When Bi2RuAlO6 [R-3] is calculated with TM, the volume is 11.6 Å³/atom.

We ran r²SCAN on BiOSbSr4 [I4mm] and found that its volume is 31.4 Å³/atom.

When β-gallium(II) sulfide (+2.4% shear strain between [1-100] and [0001]) is calculated with rVV10, the energy relative to the unstrained cell is 0.429 meV/atom and the shear stress is 0.256 GPa.

We ran GGA-PBEsol on rubidium oxide [P42/mnm] and found that its formation energy is -0.95 eV/atom. Experiment gives Rb2O (antifluorite, Fm-3m) a formation enthalpy of -330 kJ/mol (298 K).

When Cu2IrNi [Pmm2] is calculated with r²SCAN, the lattice constant a is 2.579 Å, the lattice constant b is 3.613 Å, the lattice constant c is 5.172 Å, the density is 13.02 g/cm³ and the mean distance to the nearest neighbour is 2.532 Å.

We ran HSE on InSbSn [P3m1] (-0.75% uniaxial strain along [0001]) and found that its calculated band gap is 0.00 eV.

When YSc2In2N5 [Cm] is calculated with r²SCAN, the lattice constant a is 10.88 Å, the lattice constant b is 3.291 Å, the lattice constant c is 8.013 Å, the density is 6.331 g/cm³, the mean distance to the nearest neighbour is 2.268 Å and the β of the conventional cell is 118.9 °.

We ran HSE on F6LiRu [R-3] and found that its calculated band gap is 3.60 eV.

We ran GGA-PBEsol on Au3MgMn2 [P4/mmm] (remark: not the ground state) and found that its density of states within about 0.2 eV of the Fermi level is 0.508 states/eV per atom, its spin polarisation near the Fermi level is -42.05 %, its shear modulus (Hill average) is 36.12 GPa, its Young's modulus (Hill average) is 98.36 GPa, its elastic constant C11 is 135.5 GPa and its elastic constant C12 is 112.0 GPa.

We ran HSE on Al2Cu2YZr [P-6m2] and found that its formation energy is -0.44 eV/atom.

We ran GGA-PBEsol on Hf2ZrTi6CN2 [Cm] and found that its bulk modulus is 148 GPa.

We ran GGA-PBEsol on AlCdSbSe [R3m] and found that its hole mass (harmonic mean over directions) is 0.151 m_e, its shear modulus (Hill average) is 22.19 GPa, its Young's modulus (Hill average) is 58.27 GPa, its elastic constant C11 is 85.85 GPa and its elastic constant C12 is 35.83 GPa.

We ran GGA-PBEsol on MgPbSe2 [P-3m1] and found that its mean electron effective mass is 0.26 m_e.

When Al4P2AsSb [Pmm2] (at 0.5 GPa) is calculated with HSE, the calculated band gap is 1.12 eV.

We ran r²SCAN on Al4InN5 [R-3m] (remark: without LO-TO splitting) and found that its highest zone-center phonon frequency is 817 cm-1.

When chalcopyrite magnesium silicon arsenide is calculated with GGA-PBEsol (remark: without LO-TO splitting), the highest zone-center phonon frequency is 389 cm-1.

We ran PET-OMat-S (machine-learned potential) on Ca10CdMg [I4/mmm] and found that its formation energy is -0.07 eV/atom.

We ran MS2 on Mg2NiPd [Fm-3m] and found that its density of states within about 0.2 eV of the Fermi level is 0.525 states/eV per atom and its mean Fermi velocity is 5.426 10⁵ m/s.

When ZnAl2O4 spinel [Fd-3m] (-0.75% uniaxial strain along [110]) is calculated with PET-OMAD-S (machine-learned potential), the volume is 9.4 Å³/atom. In experiments on unstrained ZnAl2O4 (Fd-3m), the volume is 9.44 Å³/atom (diffraction).

We ran GGA-PBEsol on CdNSc3 [Pm-3m] and found that its formation energy is -1.08 eV/atom.

We ran MACE-MPA-0+D3(BJ) (machine-learned potential) on Hf3TeS2H3Br3 [Cm] and found that its shear modulus (Hill average) is 31.64 GPa, its Young's modulus (Hill average) is 80.28 GPa, its highest zone-centre vibration of the computed cell is 1213 cm⁻¹, its energy of mixing from HfSHBr and HfTeHBr in the R3m structure is 7.624 meV/atom and its Poisson's ratio (Hill average) is 0.269.

We ran OFR2 on Al3RhRu3Ta [Amm2] and found that its formation energy is -0.78 eV/atom.

When platinum diarsenide [Pa-3] is calculated with PET-OMAD-S (machine-learned potential), the bulk modulus is 143 GPa. Measurements on it find a bulk modulus of 224 GPa (cubic pyrite, powder, synchrotron X-ray diffraction in diamond anvil cell).

When NiAl [Pmmn] is calculated with PET-OMAD-S (machine-learned potential), the shear modulus (Hill average) is 61.96 GPa, the Young's modulus (Hill average) is 163.8 GPa, the energy relative to the CsCl type structure is 48.12 meV/atom, the Poisson's ratio (Hill average) is 0.322, the longitudinal speed of sound in a polycrystal is 6.278 km/s and the transverse speed of sound in a polycrystal is 3.218 km/s. In the lab, NiAl (Pm-3m) shows a shear modulus of 71.5 GPa (polycrystal, 295 K) and a Poisson's ratio of 0.313 (polycrystal, 295 K). In the lab, NiAl (Pm-3m) shows a Young's modulus of 188 GPa (polycrystal, 298 K).

When AgCoCuTi [P4mm] (at 8 GPa) is calculated with r²SCAN, the density of states within about 0.2 eV of the Fermi level is 0.848 states/eV per atom, the mean Fermi velocity is 2.364 10⁵ m/s, the Drude plasma energy (mean over directions) is 3.789 eV, the Drude plasma energy (in the basal plane) is 4.032 eV, the Drude plasma energy (along c) is 3.250 eV and the resistivity times mean free path, ρλ (mean over directions) is 10.83 10⁻¹⁶ Ω m².

When F6MgPb [R-3] (on the lattice of CdPbF6) is calculated with GGA-PBEsol, the lowest optical phonon at the zone centre (negative if imaginary) is 66.05 cm⁻¹, the mean electronic relative permittivity is 2.269, the long-wavelength refractive index (mean over directions) is 1.506 and the birefringence (extraordinary less ordinary index) is 0.016.

We ran MGGAC on Hg3MgSe4 [P-43m] and found that its mean electron effective mass is 0.11 m_e.

We ran GGA-PBEsol on GaK2O4Y [P2/m] (on the lattice of K2GaInO4) and found that its lowest optical phonon at the zone centre (negative if imaginary) is 107.1 cm⁻¹.

When CdHgTe4Zn2 [R3m] is calculated with r²SCAN (remark: without LO-TO splitting), the highest zone-center phonon frequency is 183 cm-1.

We ran HSE on Ca3Cu2 [Immm] and found that its formation energy is -0.04 eV/atom.

We ran HSE on Zr2PdAs3 [P-4m2] and found that its formation energy is -0.98 eV/atom.

We ran GW (G0W0 from r²SCAN) on CaPZn [C2/m] (+2% uniaxial strain along [010]) and found that its calculated smallest direct gap is 1.428 eV.